Ca at the Mo position in wolframite-type nickel molybdate (doped with 12.5% calcium) was studied in HSE (remark: not the ground state; doubtful: the cell isn't fully relaxed), where its calculated widest gap in the density of states around EF equals 1.784 eV, its calculated HOMO-LUMO energy gap ΔEHL equals 1.784 eV, its M_tot per cell equals 12 μ_B and its largest on-site spin moment equals 1.736 μ_B. Experimentally, undoped NiMoO4 (P2/c) has a band gap of 1.7 eV (polycrystal, 295 K, optical reflectance edge). A neutral Ba-on-Ca antisite defect in Ca₂BaBr₆ [P3̄1m] (27-atom supercell) was studied in TM, where its calculated widest gap in the density of states around EF equals 4.864 eV and its calculated HOMO-LUMO energy gap ΔEHL equals 4.864 eV. Cl at the Te position (site 2 of 4) in Cd₃STe₂ [P1] (substituted fraction x = 1/8) was studied in HSE, where its calculated widest gap in the density of states around EF equals 1.118 eV and its calculated HOMO-LUMO energy gap ΔEHL equals 0.000 eV. Ge at the Sb position in Cd₂RbCsSb₂ [P3̄m1] (substituted fraction x = 1/8) was studied in r²SCAN+D3(BJ) (remark: doubtful: the moment doesn't fit the electron count, so bands are partly filled on this k-mesh), where its calculated widest gap in the density of states around EF equals 0.292 eV and its calculated HOMO-LUMO energy gap ΔEHL equals 0.000 eV. Neutral Cu in an interstitial position in RhSrNaF₆ [P312] (27-atom supercell) was studied in HSE, where its calculated widest gap in the density of states around EF equals 3.163 eV, its calculated HOMO-LUMO energy gap ΔEHL equals 3.163 eV, its M_tot per cell equals 1 μ_B and its largest on-site spin moment equals 0.526 μ_B. Within HSE, a neutral Pb vacancy defect in PbRb₂Te₂ [Ibam] (30-atom supercell) is found to have a calculated widest gap in the density of states around EF of 1.430 eV, a calculated HOMO-LUMO energy gap ΔEHL of 0.403 eV, a M_tot per cell of 2 μ_B and a largest on-site spin moment of 0.162 μ_B. Within HSE, a neutral H interstitial in K2RuF2Cl4 [C2/m] (36-atom cell) is found to have a calculated widest gap in the density of states around EF of 1.727 eV, a calculated HOMO-LUMO energy gap ΔEHL of 1.727 eV, a M_tot per cell of 9 μ_B and a largest on-site spin moment of 1.385 μ_B. Within MN15, a neutral Se vacancy defect (site 1 of 6) in Cd₅Mg₃Se₈ [Pm] (32-atom supercell) is found to have a calculated widest gap in the density of states around EF of 3.876 eV and a calculated HOMO-LUMO energy gap ΔEHL of 3.876 eV. As at the C position (next to 3 H) in H₆NC₂OCl [P2₁/m] (substituted fraction x = 1/8) was studied in TASK, where its calculated widest gap in the density of states around EF equals 3.738 eV and its calculated HOMO-LUMO energy gap ΔEHL equals 1.358 eV. A neutral S-on-Te antisite defect (site 3 of 3) in ZnCd₅S₃Te₃ [Cm] (36-atom supercell) was studied in DD-r²SCANH, where its calculated widest gap in the density of states around EF equals 1.905 eV and its calculated HOMO-LUMO energy gap ΔEHL equals 1.905 eV. Ga₂SrB₂O₇ [R32] was studied in optB86b-vdW, where its calculated widest gap in the density of states around EF equals 3.901 eV and its calculated HOMO-LUMO energy gap ΔEHL equals 3.901 eV. Within HISS, CdCuCsSe₂ [Cmme] is found to have a calculated widest gap in the density of states around EF of 3.146 eV and a calculated HOMO-LUMO energy gap ΔEHL of 3.146 eV. Within HSEsol, S at the Cl position in CdFrCl₃ [P6₃/mmc] (substituted fraction x = 1/18) is found to have a calculated widest gap in the density of states around EF of 2.462 eV, a calculated HOMO-LUMO energy gap ΔEHL of 1.801 eV, a M_tot per cell of 1 μ_B and a largest on-site spin moment of 0.529 μ_B. A neutral Te vacancy (site 6 of 10) in MgCdZn8Te10 [P1] (40-atom cell) was studied in HSE, where its calculated widest gap in the density of states around EF equals 2.047 eV and its calculated HOMO-LUMO energy gap ΔEHL equals 2.047 eV. TiBaS₄ [C2/c] was studied in r²SCAN0, where its calculated widest gap in the density of states around EF equals 3.239 eV and its calculated HOMO-LUMO energy gap ΔEHL equals 3.239 eV. Ba3V2O8 [R-3m] was studied in evGW0@r²SCAN, where its calculated widest gap in the density of states around EF equals 6.868 eV and its calculated HOMO-LUMO energy gap ΔEHL equals 6.868 eV. Experimentally, it has a band gap of 3.8 eV (powder, diffuse reflectance).